DFT results

Sm2SbO2 (I4/mmm) was studied in DFT-r2SCAN, where its atomic volume equals 21 A^3/atom.
SrZrTeO6 (P312) was studied in DFT-PBEsol, where its atomic volume equals 15 A^3/atom.
Within DFT-PBEsol, Mg2CuInSe4 (Cm) is found to have an atomic volume of 25 A^3/atom.
When Rb2PtC2 (P-3m1) is measured, the volume is 26.08 Å³/atom (diffraction). Rb2PtC2 (P-3m1) was studied in PET-OMAD-S (machine-learned potential), where its atomic volume equals 26 A^3/atom.
CuNiSb (F-43m) was studied in MS1, where its atomic volume equals 16 A^3/atom.
MgCd4S2Se3 (R3m) (uniaxially strained by -3% along [0001]) was studied in Hartree-Fock, where its atomic volume equals 29 A^3/atom.
Within DFT-PBEsol, CSi5 (Imm2) is found to have an atomic volume of 16 A^3/atom.
When NbNi2Sn (Fm-3m) is measured, the volume is 14.74 Å³/atom (diffraction). Within DFT-PBEsol, NbNi2Sn (Fm-3m) is found to have an atomic volume of 14 A^3/atom.
Within DFT-PBEsol, BaTiP2S8 (P-3) is found to have an atomic volume of 21 A^3/atom.
Within DFT-HSE06, Na2LiSb (F-43m) is found to have an atomic volume of 23 A^3/atom.
Li2GeSe3 (Imm2) (-1% biaxial strain parallel to (001)) was studied in DFT-PBEsol, where its atomic volume equals 23 A^3/atom.
Within DFT-r2SCAN, TiMoSi4C6 (Pmm2) is found to have an atomic volume of 11 A^3/atom.